Computed values

Compound; Space group; Case; Method; Remark; Result; experiment
CoCuAl; Imma, no. 74; 8 GPa; PBE; -; "density of states within about 0.2 eV of the Fermi level 0.575 states/eV per atom; spin polarisation near the Fermi level -30.10 %; largest spin moment on one atom 0.896 μB"; -
Ga5AlP6; P3m1; -; PBE; -; mean electron mass 0.17 m_e; -
Ba2TiTaO6; P4/mmm, no. 123; -2.25% (001) biaxial strain; PBE; -; "lattice constant a 3.984 Å; lattice constant c 8.304 Å; density 7.554 g/cm³; mean distance to the nearest neighbour 2.162 Å; shortest distance from Ba to its first shell of neighbours 2.793 Å; longest distance from Ba to its first shell of neighbours 2.963 Å"; -
Y2GaInN4; R3m, no. 160; -; PBEsol; -; lowest optical phonon at the zone centre (negative if imaginary) 29.98 cm⁻¹; -
BaSrTi2O6; R3m; -3% biaxial strain in the (0001) plane; PET-MAD-S 1.6 (machine-learned potential); -; "energy relative to the unstrained cell 24.86 meV/atom; mean in-plane stress, positive in tension -11.37 GPa"; -
β-Si3N4; P63/m; +2% biaxial strain in the (10-10) plane, other dimensions held; GFN1-xTB (tight binding); -; calculated band gap 4.74 eV; unstrained Si3N4 (Fd-3m): band gap 4.85 eV (powder, soft X-ray emission and absorption)
RuCoPtSi6; P3m1, no. 156; -; PET-OMat-S (machine-learned potential); -; elastic constant C44 49.35 GPa; -
Mo3InSe3; P63/m, no. 176; fixed Mo3InTe3 cell; PBE; -; calculated band gap 0.00 eV; unstrained Mo3InSe3 (P63/m): band gap 0 eV (a metal, no gap)
HfSn3O8; P2, no. 3; fixed HfTi3O8 cell; PBE; -; "lowest optical phonon at the zone centre (negative if imaginary) 70.25 cm⁻¹; mean electronic relative permittivity 4.358; long-wavelength refractive index (mean over directions) 2.087"; -
TaMoCo4Ni2; Amm2, no. 38; (010) biaxial strain, ε_∥ = +1.6%, ε_⊥ = 0; LDA; -; net moment 0.08 μB/atom; -
HgCdSTe; R3m; +1.5% biaxial strain in the (10-10) plane; PBEsol; -; strain normal to the (10-10) plane -1.653 %; -
Ga2SeS; P63mc; +0.75% biaxial strain in the (0001) plane; r²SCAN; doubtful; mean electron mass 0.18 m_e; -
ScYN2; P4/mmm, no. 123; -; PET-MAD-S 1.6 (machine-learned potential); -; "shear modulus (Hill average) 135.8 GPa; Young's modulus (Hill average) 318.2 GPa; elastic constant C11 338.7 GPa; elastic constant C12 74.99 GPa; elastic constant C13 70.04 GPa; elastic constant C33 346.9 GPa"; -
SiC (carborundum); Pm, no. 6; -; PBE; -; mean distance from the Si site to its first shell of neighbours 2.007 Å; -
Ca2Fe2GeO7; P-421m, no. 113; -; PBE+U; -; net moment 0.00 μB/atom; -
GeCrTe3; R-3; -2% biaxial strain in the (0001) plane; SevenNet-l3i5+D3(BJ) (machine-learned potential); -; "energy relative to the unstrained cell 5.757 meV/atom; mean in-plane stress, positive in tension -1.776 GPa"; -